{"formula": "Tb4C2N", "sg": "R-3m", "xc": "DFT (r2SCAN)", "shear modulus [GPa]": 23, "Young's modulus [GPa]": 63}
{"formula": "ScHfSn", "sg": "#194", "xc": "DFT (r2SCAN)", "theoretical band gap [eV]": 0.0}
{"formula": "Ba2PbTeO6", "sg": "#12", "xc": "DD-r2SCANH with spin-orbit coupling", "excess of the least direct gap over the band gap by DD-r2SCANH [eV]": 1.00}
{"formula": "Ba2CdTe3", "sg": "#62", "xc": "Boltzmann equation in r2SCAN+rVV10", "share of the lattice thermal conductivity that is tunnelling between modes in r2SCAN with dispersion forces at 300 K [%]": 13.86, "ratio of the best direction's lattice thermal conductivity to the worst's at 300 K by the Boltzmann equation in r2SCAN": 1.70, "lattice thermal conductivity in its worst direction at 300 K by the Boltzmann equation in r2SCAN [W/(m K)]": 0.80, "mean width of the phonons, as a share of their frequency, in r2SCAN with dispersion forces at 300 K [%]": 2.1, "mean lattice thermal conductivity at 300 K by the Boltzmann equation in r2SCAN [W/(m K)]": 1.04}
{"formula": "Ca2Y2O5", "sg": "#64", "xc": "DFT (r2SCAN)", "lattice thermal conductivity in its best direction at 300 K by the Boltzmann equation in r2SCAN [W/(m K)]": 3.67}
{"formula": "LaHI2", "sg": "P63/mmc", "case": "temperature: 300, mass of: H, mass: 79.9", "xc": "Boltzmann equation in r2SCAN+rVV10, with H's mass set to 79.9", "mean lattice thermal conductivity at 300 K by the Boltzmann equation in r2SCAN, with one element's mass changed [W/(m K)]": 3.16, "lattice thermal conductivity in its best direction at 300 K by the Boltzmann equation in r2SCAN, with one element's mass changed [W/(m K)]": 4.31, "lattice thermal conductivity in its worst direction at 300 K by the Boltzmann equation in r2SCAN, with one element's mass changed [W/(m K)]": 0.86, "ratio of the best direction's lattice thermal conductivity to the worst's at 300 K by the Boltzmann equation in r2SCAN, with one element's mass changed": 4.99, "mean lattice thermal conductivity with one isotope of each element at 300 K by the Boltzmann equation in r2SCAN, with one element's mass changed [W/(m K)]": 3.16, "mean width of the phonons, as a share of their frequency, at 300 K by the Boltzmann equation in r2SCAN, with one element's mass changed [%]": 1.25}
{"formula": "Y2GeAs (111)", "sg": "#63", "xc": "DFT (r2SCAN)", "surface energy [J/m²]": 0.8}
{"formula": "post-perovskite CaIrO3", "xc": "DFT (r2SCAN)", "remark": "the magnetic order is undecided", "net magnetic moment [μB per atom]": 0.0, "experimental value": "saturation moment per atom 0.008 μB (polycrystal, 5 K, SQUID magnetometry)"}
{"formula": "MnCo4Ga5", "sg": "#123", "xc": "r2SCAN+DMFT at 600 K with a fixed double counting, paramagnetic, with an assumed rate for phonons", "remark": "sensitive to the assumed scattering", "Seebeck coefficient at 600 K by DMFT [μV/K]": -31.2}
{"formula": "HfW", "sg": "#221", "xc": "DFT (r2SCAN)", "shear modulus [GPa]": 53, "Young's modulus [GPa]": 146}
{"formula": "Sr3Mg7Ga4", "sg": "Immm", "case": "(123) surface", "xc": "DFT (r2SCAN)", "work function [eV]": 3.4}
{"formula": "Nb2Ru6B", "sg": "Fm-3m", "case": "(111) surface", "xc": "r2SCAN+rVV10", "work function [eV]": 5.1}
{"formula": "TiW2O8", "sg": "#15", "xc": "r2SCAN+rVV10", "shear modulus [GPa]": 57, "Young's modulus [GPa]": 150}
{"formula": "CaAg6Ge2", "sg": "#123", "xc": "G₀W₀@r2SCAN", "lifetime of electrons at 2 eV by G0W0 [fs]": 11.5, "inelastic mean free path of electrons at 2 eV by G0W0 [nm]": 8.2, "inelastic mean free path of electrons at 5 eV by G0W0 [nm]": 1.6, "lifetime of holes at 2 eV by G0W0 [fs]": 7.3, "inelastic mean free path of holes at 2 eV by G0W0 [nm]": 4.4}
{"formula": "Sr3Mg2In", "sg": "#164", "xc": "DFT (r2SCAN)", "density [g/cm³]": 3.35, "energy above competing phases [meV/atom]": 48, "cohesive energy [eV/atom]": 2.10, "states at Fermi level [per eV per atom]": 0.65}
{"formula": "BaY2PdO5", "sg": "P4/mbm", "xc": "Boltzmann equation in r2SCAN", "share of the lattice thermal conductivity that is tunnelling between modes at 300 K by the Boltzmann equation in r2SCAN [%]": 16.02, "ratio of the best direction's lattice thermal conductivity to the worst's at 300 K by the Boltzmann equation in r2SCAN": 1.35, "lattice thermal conductivity in its worst direction at 300 K by the Boltzmann equation in r2SCAN [W/(m K)]": 2.87, "mean width of the phonons, as a share of their frequency, in r2SCAN at 300 K [%]": 3.2, "mean lattice thermal conductivity at 300 K by the Boltzmann equation in r2SCAN [W/(m K)]": 3.21}
{"formula": "Th2SI2 (0001)", "sg": "#166", "xc": "r2SCAN+rVV10", "surface energy [J/m²]": 0.1}
{"formula": "Cu2Al2Te3Se", "sg": "#5", "xc": "r2SCAN+rVV10 with independent particles and HSE06's gap, where absorption reaches 1 per μm", "photon energy at which absorption reaches 1 per μm [eV]": 2.20}
{"formula": "Ag2CdSnSeS3", "sg": "#8", "xc": "hybrid DFT (HSE06)", "theoretical band gap [eV]": 1.1}
{"formula": "CuPt-ordered Ga2AsP", "sg": "R3m", "xc": "phonons at Γ and the response to a field (r2SCAN+rVV10)", "static permittivity, as AMSET was given it": 12.2, "polar phonon's effective energy [meV]": 43}
{"formula": "SrIn2", "sg": "#194", "xc": "Meep, on r2SCAN", "wire-grid extinction ratio at 365 nm [dB]": 25.9, "wire-grid transmittance at 365 nm [%]": 69}
{"formula": "Sr2Ni3Ge5", "sg": "Ibam", "case": "(010) surface, no spin", "xc": "DFT (r2SCAN)", "surface energy [J/m²]": 0.8}
{"formula": "In2Te2Se", "sg": "#9", "xc": "AMSET without the carriers' screening of phonons (r2SCAN's bands fitted to HSE06's, with spin-orbit coupling)", "share of polar phonons in the pure crystal's scattering of holes at 600 K [%]": 93, "ratio of the best axis's peak power factor with holes at 600 K by AMSET to the worst axis's at that doping": 1.6, "peak power factor with holes at 600 K by AMSET along the best axis [μW/(cm K²)]": 8.0, "conductivity with 10¹⁹ holes per cm³ at 600 K by AMSET [S/cm]": 19, "mobility with 10¹⁹ holes per cm³ at 600 K by AMSET [cm²/(V s)]": 12}
{"formula": "ScBr2Cl", "sg": "C2/m", "xc": "r2SCAN+rVV10", "lattice thermal conductivity along a at 300 K by the Boltzmann equation in r2SCAN [W/(m K)]": 2.85, "lattice thermal conductivity along b at 300 K by the Boltzmann equation in r2SCAN [W/(m K)]": 2.26, "lattice thermal conductivity along c at 300 K by the Boltzmann equation in r2SCAN [W/(m K)]": 0.91, "free path beyond which half of the heat is carried at 300 K by the Boltzmann equation in r2SCAN [nm]": 17.4, "mean lattice thermal conductivity with one isotope of each element at 300 K by the Boltzmann equation in r2SCAN [W/(m K)]": 1.94, "share of the heat-carrying phonons' scattering that is by four-phonon collisions at 300 K by the Boltzmann equation in r2SCAN [%]": 14.0}